Q: What does r²SCAN give for indium tellurate (P4_2/mnm)?
A: The bulk elastic modulus is 184 GPa.

Task: estimate the r2SCAN+rVV10 result for K2GeSe3 (P-1).
Answer: bulk elastic modulus 18 GPa

Q: What does r²SCAN give for MgHf3N4 (Pm-3m)?
A: The bulk elastic modulus is 259 GPa.

Task: estimate the r²SCAN result for tetragonal Ruddlesden–Popper La-4310.
Answer: bulk elastic modulus 183 GPa
In experiments on La4Ni3O10 (monoclinic trilayer Ruddlesden-Popper, P21/c), the bulk modulus is 188 GPa (powder, 300 K, high-pressure synchrotron XRD).

Q: What does r²SCAN give for CdGa4As4S (R3m)?
A: The bulk elastic modulus is 70 GPa.

Task: estimate the r²SCAN result for NbMo2Re (F-43m).
Answer: bulk elastic modulus 276 GPa

Q: What does r²SCAN give for La2Ni4GaSi3 (P4mm)?
A: The bulk elastic modulus is 114 GPa.

Q: What does r²SCAN give for Mg2ZrTl (P4/mmm)?
A: The bulk elastic modulus is 68 GPa.

Task: estimate the r²SCAN result for Ca3Sn2O7 (Cmc2_1).
Answer: bulk elastic modulus 147 GPa

Q: What does r²SCAN give for Ca2Pt3Sn5 (Pnma)?
A: The bulk elastic modulus is 92 GPa.

Task: estimate the r²SCAN result for L12 ZrIr3.
Answer: bulk elastic modulus 290 GPa

Q: What does r²SCAN give for Y2IrO6 (P21/c)?
A: The bulk elastic modulus is 68 GPa.